- AlYN$_2$ (space group C2/m, no. 12): HSE06@PBE calculated energy band gap 3.07 eV
- cubic strontium titanate (space group Pm$\bar{3}$m, no. 221), uniaxial ε_[001] = -3%, ε$_⊥$ = 0: TPSS calculated energy band gap 2.09 eV [expt.: unstrained SrTiO3 (cubic perovskite, Pm-3m): band gap = 3.25 eV]
- SiO2 (space group P6222), +1.2% biaxial strain in the (10-10) plane: HSE06@PBE calculated energy band gap 7.45 eV [expt.: unstrained SiO2 (quartz, P3121): band gap = 9.0 eV (approximate)]
- CuAgI$_2$, sheet: PBE+D3(BJ) calculated energy band gap 1.72 eV
- ordered Sc$_{0.8}$Al$_{0.2}$N (space group Immm, no. 71): WC (remark: doubtful: the gap is so narrow that the bands may be crossed or inverted) calculated energy band gap 0.14 eV
- PbSi3Ge4 (space group P-4m2): DFT (PBEsol) calculated energy band gap 0.00 eV
- AlB2N3 (space group Cmc21): PBE0@PBE calculated energy band gap 6.26 eV
- L12 PdCu3 (space group Pm-3m), -1% biaxial strain in the (111) plane: r²SCAN+SOC calculated energy band gap 0.00 eV [expt.: unstrained PdCu3 (Fm-3m): band gap = 0 eV (a metal, no gap)]
- rock-salt CsH (space group Fm-3m): PBE0@PBE calculated energy band gap 3.85 eV [expt.: band gap = 4.4 eV (at zero pressure)]
- MgH$_4$O$_2$Cl$_2$ (space group C2/m, no. 12), sheared by +1.12% between the [001] and [010] axes: GW (G0W0 from PBE) calculated energy band gap 8.34 eV
- TiHfPb$_2$O$_6$ (space group P4/mmm, no. 123), at 10 gigapascals: DFT (r2SCAN) calculated energy band gap 1.97 eV
- VCl$_2$ (vanadium(II) chloride) (space group C2/m, no. 12), +2.25% biaxial (001) strain at constant perpendicular cell length: optB88-vdW calculated energy band gap 1.36 eV
- CdZnSeS (space group I212121): hybrid DFT (HSE06) calculated energy band gap 2.09 eV [expt.: Cd0.5Zn0.5S0.5Se0.5 (wurtzite, P63mc): band gap = 2.43 eV (film, 300 K, optical transmission)]
- ordered Hf$_{0.5}$Zr$_{0.5}$Cl$_4$ (space group P2, no. 3), sheared by +1.5% between the [100] and [010] axes: DFT (LDA) calculated energy band gap 3.40 eV
- PtAl2 (space group I4/mmm), -3% biaxial strain in the (001) plane: DFT (LDA) calculated energy band gap 0.00 eV [expt.: unstrained PtAl2 (Fm-3m): band gap = 0 eV (a metal, no gap)]
- tetragonal lead titanate: GW (G0W0 from PBE) calculated energy band gap 3.58 eV